compound & symmetry & case & theory & remark & result & measured \\
\hline
Ag$_{2}$KTe$_{2}$ & I4/mmm, no. 139 & - & r²SCAN+rVV10 & - & ρ 5.90 g/cm³; decomposition energy ΔE$_{d}$ (compound minus competing phases) 31 meV per atom; cohesive energy (E$_{coh}$) 2.92 eV per atom; D(E$_{F}$) 0.40 per eV per atom & - \\
Al2BiP & I-42d & Si on P's site & the study of a defect (r²SCAN+rVV10, against HSE06's band edges) & - & energy of formation of the defect with the Fermi energy at the gap centre, in the growth limit that favours it 0.56 eV & - \\
SnCdCu$_{2}$Te$_{3}$Se & Cm, no. 8 & - & r2SCAN & - & bulk elastic modulus 51 GPa & - \\
GaSrGe(10-14) & P6$_{3}$/mmc, no. 194 & - & RPBE & relaxed again to a volume 9% larger than its try's & DFT-RPBE adsorption energy E$_{ads}$ of H -0.13 eV & - \\
L12 Pt$_{3}$Sc & Pm-3m, no. 221 & - & r2SCAN & - & ρ 16.63 g/cm³; decomposition energy ΔE$_{d}$ (compound minus competing phases) -134 meV per atom; cohesive energy (E$_{coh}$) 6.39 eV per atom; D(E$_{F}$) 0.73 per eV per atom & - \\
La6CoPd2 & P-62m & - & r2SCAN & - & ρ 7.38 g/cm³; decomposition energy ΔE$_{d}$ (compound minus competing phases) 104 meV per atom; cohesive energy (E$_{coh}$) 4.37 eV per atom; D(E$_{F}$) 0.91 per eV per atom & - \\
LaPd2Zn & Pnma & - & r2SCAN & - & ρ 8.88 g/cm³; decomposition energy ΔE$_{d}$ (compound minus competing phases) 15 meV per atom; cohesive energy (E$_{coh}$) 4.17 eV per atom; D(E$_{F}$) 0.52 per eV per atom & - \\
layered hexagonal MoMgN$_{2}$ & - & - & r²SCAN+rVV10 & - & average volume per atom 10 A^3/atom & volume = 9.68 Å³/atom (298 K, diffraction) \\
cubic aluminum antimonide & - & - & r²SCAN+rVV10 & - & ρ 4.23 g/cm³; decomposition energy ΔE$_{d}$ (compound minus competing phases) -234 meV per atom; cohesive energy (E$_{coh}$) 3.50 eV per atom & density = 4.26 g/cm³ (cubic, 298 K), cohesive energy = 160 kcal/mol (ZnS type, atomization enthalpy at 298 K, thermochemical cycle) \\
In$_{8}$As$_{8}$SeS$_{31}$ & P1, no. 1 & - & HSEsol & - & magnetic moment per atom 0.0 μ_B/atom & - \\
L12 Zn$_{3}$Ti & Pm-3m, no. 221 & without spin polarization & r2SCAN & - & ρ 6.93 g/cm³; cohesive energy (E$_{coh}$) 2.48 eV per atom; D(E$_{F}$) 0.746 per eV per atom & - \\
zirconium monosulfide(001) & P4/nmm, no. 129 & - & RPBE & - & DFT-RPBE adsorption energy E$_{ads}$ of H 0.27 eV & - \\
Sn$_{2}$In$_{3}$Rh$_{6}$B$_{2}$(10-10) & P-62m, no. 189 & - & r2SCAN & - & r2SCAN-calculated energy of nondissociative adsorption of H$_{2}$O -0.38 eV & - \\
Y$_{3}$LaO$_{6}$ & Ia-3, no. 206 & - & HSE06 & - & average volume per atom 16 A^3/atom & - \\
Ti$_{7}$ScNi$_{16}$O$_{32}$ & P-43m, no. 215 & - & HSE06 & the magnetic order is undecided & magnetic moment per atom 0.0 μ_B/atom & - \\
PtNi$_{4}$Pa & F-43m, no. 216 & - & r2SCAN & - & shear modulus 80 GPa; Young's modulus E 212 GPa & - \\